DFT results

SnGe3Te4 [Pmmm] by B3PW91 -> computed min. direct gap 0.481 eV
InGa3BP5 [R3m], biaxially strained by -2.25% in the (11-20) plane by HSE06 (remark: doubtful: the cell may not be fully relaxed) -> computed min. direct gap 0.840 eV, mean biaxial stress (tension positive) -5.219 GPa
In3Al2N5 [R-3m] by r2SCAN -> computed min. direct gap 1.957 eV; vs measured: Al0.40In0.60N (alloy, P63mc): optical gap 2.3 eV (film, 298 K, apparent gap, high residual carrier concentration, optical transmittance)
Ba2BiTaO6 [C2/m], -3% uniaxial strain along [010] by HSE06 -> computed min. direct gap 3.374 eV, strain energy 7.667 meV per atom, uniaxial stress σ (positive in tension) -5.035 GPa; vs measured: Ba2BiTaO6 (R-3): band gap 3.2 eV (film, 40 nm, optical absorption)